{"formula": "InGa2N3", "sg": "Imm2", "case": "-1% biaxial strain in the (100) plane", "xc": "DD-PBE0", "calculated band gap [eV]": 1.78}
{"formula": "orthorhombic GaMgNO", "sg": "Pca21", "xc": "HSE06", "calculated band gap [eV]": 3.45}
{"formula": "tetragonal silver aluminum telluride (AgAlTe2)", "sg": "I-42d", "xc": "HSE06", "calculated band gap [eV]": 2.05, "experiment": "band gap = 2.3 eV"}
{"formula": "γ′-gallium selenide", "xc": "r²SCAN0", "calculated band gap [eV]": 2.63, "experiment": "GaSe (P-6m2): band gap = 1.98 eV (modulated reflectance at room temperature)"}
{"formula": "chalcopyrite copper gallium telluride", "sg": "I-42d", "case": "+3% [100] uniaxial strain, lateral dimensions fixed", "xc": "HSE06", "calculated band gap [eV]": 1.18, "experiment": "unstrained CuGaTe2 (I-42d): band gap = 1.2 eV"}
{"formula": "monoclinic ordered In0.5Al0.25Ga0.25S", "sg": "Cm", "case": "+1% biaxial strain in (010), no Poisson relaxation", "xc": "HSE06", "calculated band gap [eV]": 1.69}
{"formula": "tetragonal strontium iridium zinc carbide Sr2IrZnC", "sg": "P4/mmm", "xc": "HSE06", "calculated band gap [eV]": 0.00}
{"formula": "δ′-niobium nitride", "sg": "P63/mmc", "case": "uniaxial strain ∥ [1-100]: +0.75%", "xc": "HSE06", "calculated band gap [eV]": 0.00, "experiment": "unstrained NbN (δ, cubic, Fm-3m): band gap = 0 eV (a metal, no gap)"}
{"formula": "orthorhombic V4AuGa intermetallic", "sg": "Cmmm", "xc": "HISS", "calculated band gap [eV]": 0.00}
{"formula": "tetragonal zinc aluminum telluride (ZnAl2Te4)", "sg": "I-4", "xc": "HSE06@PBE", "calculated band gap [eV]": 2.23}
{"formula": "RbVTe3", "sg": "C2221", "xc": "TM", "calculated band gap [eV]": 0.00}
{"formula": "LiNbO3-type ZnSnO3", "sg": "R3c", "case": "+2% biaxial strain in the (11-20) plane", "xc": "HSE06", "calculated band gap [eV]": 2.87, "experiment": "unstrained ZnSnO3 (R3c): band gap = 3.4 eV"}
{"formula": "monoclinic ordered In0.5Ga0.5O", "sg": "C2/c", "xc": "HSE06", "calculated band gap [eV]": 0.00}
{"formula": "cristobalite-type BAsO4", "sg": "I-4", "xc": "RS-DDH", "calculated band gap [eV]": 8.23}
{"formula": "VF5", "sg": "P4/n", "xc": "HSE06+D3", "calculated band gap [eV]": 5.30}
{"formula": "tetragonal hafnium zirconium copper nitride Hf2ZrCuN", "sg": "P4/mmm", "case": "using the Hf2ZrAgN cell parameters", "xc": "HSE06", "calculated band gap [eV]": 0.00}